DFT results

Ca1 Sb2 Te4 (space group R-3m, rhombohedral)
functional: r2SCAN+rVV10
net magnetic moment: 0.0 μB per atom

Rb2 Te2(11-21) slab (space group P-62m, hexagonal)
functional: r2SCAN+rVV10
surface energy: 0.3 J/m²

rubidium superoxide (RbO2) (space group Immm, orthorhombic)
functional: r2SCAN
volume: 20 Å³ per atom
experiment: RbO2 (I4/mmm): volume 21.23 Å³/atom (diffraction)

ordered Sc0.25Ga0.75N (space group Cm, monoclinic)
functional: HSE06
computed least direct gap: 3.44 eV

Al2 S1 Si1 (space group I-42d, tetragonal)
functional: AFQMC on the volume (with the RPA's size correction)
bulk modulus by AFQMC: 72.9 GPa
volume by AFQMC: 21.65 Å³ per atom
correction by AFQMC to the volume: 0.0 %

Bi6 O12 Te1 (space group R-3, rhombohedral)
functional: r2SCAN
computed band gap: 2.9 eV

MgTiN2 (space group I41/amd)
functional: r2SCAN
density: 4.29 g/cm³
energy above competing phases: 38 meV/atom
cohesive energy: 5.52 eV/atom

D024 ZrPd3 (space group P63/mmc, hexagonal)
functional: r2SCAN
net magnetic moment: 0.0 μB per atom

aluminum telluride (Al2Te3) (space group Cc, monoclinic)
functional: r2SCAN
net magnetic moment: 0.0 μB per atom

Ac3 Si1 Te2(010) slab (space group Fddd, orthorhombic)
functional: r2SCAN+rVV10
work function: 2.8 eV

In1 S3 Y1 (space group P21/m, monoclinic)
functional: r2SCANh
volume: 28 Å³ per atom

Ir1 O4 Sr1 (space group C2/c, monoclinic)
functional: HSE06
computed least direct gap: 1.92 eV